Crystal  Space group  Case  Theory  Remark  Result  experimental value
cubic YF$_{3}$  Pm$\bar{3}$m  -  DFT (PBEsol)  -  average electron effective mass 0.65 mₑ  -
rhombohedral CoNi$_{3}$Si$_{4}$  R3  Pt$_\text{Co}$ center, 1 in 4  DFT (PBEsol)  -  electronic density of states near the Fermi level (within about 0.4 eV) 0.328 states/eV per atom  -
trigonal W$_{3}$NbS$_{7}$Se  P3m1  Sb$_\text{S}$ center (site 5 of 7), 4.76% Sb  r2SCAN+D3(BJ)  -  electronic density of states near the Fermi level (within about 0.4 eV) 0.339 states/eV per atom  -
monoclinic HfZr$_{2}$GeO$_{8}$  P2/m  -  DFT (PBE)  -  atomic volume 12.2 Å³/atom  -
monoclinic BaSeS  Cc  (010) surface, 7.4 Å film  PBE0@PBE  -  calculated E$_{g}$ 2.73 eV  -
O3-NaScO2  R-3m  Pb substituting for Sc, 1 in 7  DFT (PBEsol)  -  total magnetic moment per cell 0.996 μ_B; largest on-site spin moment 0.220 μ_B  -
monoclinic Sn$_{2}$GeSiO$_{8}$  C2  neutral V$_\text{O}$ center (next to 1 Ge), 24-atom cell, from the pure elements  LAK  doubtful: it includes the strain energy of another functional's geometry  ΔE$_{f}$ 3.99 eV  -
CdSe  -  (110) film, about 8 Å thick  DFT (PBE)  -  E$_{vac}$ − E$_{F}$ 5.01 eV  -
Ru5Si3  Pbam  (100) surface, 13.0 Å film  DFT-LDA  -  electronic density of states near the Fermi level (within about 0.2 eV) 0.849 states/eV per atom  -
fcc Al  -  neutral O$_\text{i}$ center, 27-atom cell  DFT (PBEsol)  -  electronic density of states near the Fermi level (within about 0.4 eV) 0.378 states/eV per atom  -
rhombohedral LiBiS$_{2}$  R$\bar{3}$m  -  HSE06@PBE  -  calculated E$_{g}$ 1.99 eV  -
cubic RuPtAl$_{2}$  Fm$\bar{3}$m  Au$_\text{Pt}$ center, 1 in 8  DFT (PBEsol)  -  substitution energy 1.96 eV  -
3R-InSe  -  Sn$_\text{In}$ center (site 1 of 2), 1 in 14  r2SCAN+D3(BJ)  -  lattice parameter along the a axis 4.036 Å; c lattice constant 25.29 Å; ⟨d⟩ from the doped site to its 4 NNs 2.767 Å; per-atom volume change ΔV/V$_{0}$ 0.212 %  -
BaMoAsPO8  Cm  -  DFT (PBE)  -  calculated E$_{g}$ 0.00 eV  -
RuCoSi$_{2}$  -  (001)-oriented film, about 9 Å thick  DFT (PBE)  -  electronic density of states near the Fermi level (within about 0.2 eV) 0.472 states/eV per atom  -
Bi3SbTe6  Cm  -  rev-vdW-DF2  -  atomic volume 34.2 Å³/atom  -
trigonal Ga$_{2}$AlN$_{3}$  P3m1  Sn$_\text{Ga}$ center (site 3 of 4), 1 in 16  r2SCAN meta-GGA  -  calculated widest band gap in the vicinity of the Fermi level 2.491 eV; calculated ε(lowest unoccupied) − ε(highest occupied) 0.000 eV  Ga2AlN3 (alloy, P63mc): band gap = 4.09 eV (film, photoluminescence peak)
In3Al2As5  R3m  Mg substituting for In (site 2 of 3), 1 in 12  r2SCAN meta-GGA  -  substitution energy 0.03 eV  -
monoclinic CuZr$_{2}$  C2/m  -  DFT (PBE)  doubtful: it includes the strain energy of another functional's geometry  ΔE$_{f}$ -0.08 eV/atom  CuZr2 (I4/mmm): formation enthalpy = -32.85 kJ/mol (high-temperature calorimetry)
trigonal W$_{2}$S$_{3}$Se  P3m1  neutral W$_\text{i}$ center, under +1% of biaxial strain in the (0001) plane, 24-atom cell  PBE+D3(BJ)  doubtful: the cells may differ in a second way, such as a distortion that only some of them made, so their differences needn't come from the stated change  largest atomic shift in the host crystal 1.015 Å  -
hexagonal InGaSSe  P6$_{3}$mc  -  MACE-MPA-0+D3(BJ) (machine-learned potential)  -  lowest ω$_{opt}$(Γ) (< 0 if imaginary) 26.20 cm^-1  -
K$_{5}$Ba$_{2}$Sb$_{3}$  -  (100)-oriented film, about 9 Å thick (on the ordered crystal's own axes), with Na for the outermost K  r2SCAN meta-GGA  doubtful: so small a gap may close between the k-points  calculated E$_{g}$ 0.02 eV  -
c-Si  -  neutral O$_\text{i}$ center, 54-atom cell  HSE06@PBE  doubtful: the step to a band edge, which was taken from another method's bands, may not hold here  calculated widest band gap in the vicinity of the Fermi level 1.240 eV; calculated ε(lowest unoccupied) − ε(highest occupied) 1.240 eV  undoped Si (diamond cubic, Fd-3m): band gap = 1.12 eV (300 K, absorptance spectroscopy with Tauc analysis)
quartz (SiO$_{2}$)  P3$_{1}$21  (0001) surface, 12.7 Å film  DFT (PBEsol)  -  calculated E$_{g}$ 3.73 eV  bulk SiO2 (quartz, P3121): band gap = 9.0 eV (approximate)